Simulation summary

## strontiofluorite (SrF₂), under biaxial strain of -0.5% in the (110) plane
PBEsol results
volume: 16 Å³/atom
lab value: unstrained SrF2 (Fm-3m): volume 15.54 Å³/atom (diffraction)

## BiSb3SeTe5 in Cm, -2% biaxial strain in the (001) plane
r2SCAN+D3(BJ) results
longest distance from Te to its first shell of neighbours: 3.223 Å
strain normal to the (001) plane: 2.170 %

## ordered AgCl₀.₆I₀.₄ in Immm, No. 71, under biaxial strain of +3% in the (001) plane
GFN1-xTB (tight binding) results
mean electron mass: 0.57 m_e

## NaYbS₂ in R-3m, No. 166, -1% uniaxial strain parallel to [0001]
r2SCAN results
remark: 4f levels left out
calculated smallest direct gap: 3.732 eV

## In₆Sn in C2/m, No. 12, under biaxial strain of -1.5% in the (001) plane
MACE-MPA-0 (machine-learned potential) results
remark: doubtful: it relaxed to a cell whose proportions differ from the given one's by over 8%
energy relative to the unstrained cell: 0.947 meV/atom
mean in-plane stress, positive in tension: -0.380 GPa

## ZrO₂ in C2/m, No. 12
PBE0@PBE results
calculated smallest direct gap: 7.392 eV
lab value: ZrO2 (monoclinic, P21/c): smallest direct gap 5.3 eV (electron energy loss spectroscopy)

## Ge₂Sc₂Te₅ in Cm, No. 8
MACE-MPA-0 (machine-learned potential) results
lowest optical phonon at the zone centre (negative if imaginary): 22.08 cm⁻¹

## monoclinic GaAlO3 in C2/m, -1% biaxial strain in the (001) plane
vdW-DF2 results
hole mass (harmonic mean over directions): 3.382 m_e

## PbHfO3 in Amm2
PBEsol results
calculated smallest direct gap: 2.792 eV
lab value: PbHfO3 (perovskite, Pbam): band gap 3.4 eV (optical measurement)

## PbSnSSe in R3m, No. 160, sheared by +6.75% between the [1-100] and [0001] axes
PET-OMat-S (machine-learned potential) results
energy relative to the unstrained cell: 13.09 meV/atom
shear stress: 2.354 GPa

## TaMoTe₄, two-dimensional structure
PBE results
density of states within about 0.2 eV of the Fermi level: 0.726 states/eV per atom

## Mo3Mn3IrAu in Pm
PET-OMat-S (machine-learned potential) results
shear modulus (Hill average): 92.05 GPa
Young's modulus (Hill average): 245.2 GPa
Poisson's ratio (Hill average): 0.332
longitudinal speed of sound in a polycrystal: 5.386 km/s
transverse speed of sound in a polycrystal: 2.701 km/s
elastic Debye temperature: 375.6 K

## Al₃NAs₂ in I-4m2, No. 119
PBE results
lowest optical phonon at the zone centre (negative if imaginary): 84.35 cm⁻¹

## RbNbSe₃ in Amm2, No. 38
SevenNet-l3i5 (machine-learned potential) results
remark: without LO-TO splitting
top optical phonon: 263 cm-1

## TlInSSe in P4/mmm, No. 123, +3.6% (100) biaxial strain, out-of-plane dimension fixed
PBE results
density of states within about 0.2 eV of the Fermi level: 0.573 states/eV per atom
mean Fermi velocity: 6.469 10⁵ m/s
energy relative to the unstrained cell: 19.86 meV/atom
mean in-plane stress, positive in tension: 3.191 GPa

## Sr6SiGeO2 in Imm2
PBE results
remark: doubtful: the gap is so narrow that the bands may be inverted
mean electron mass: 0.09 m_e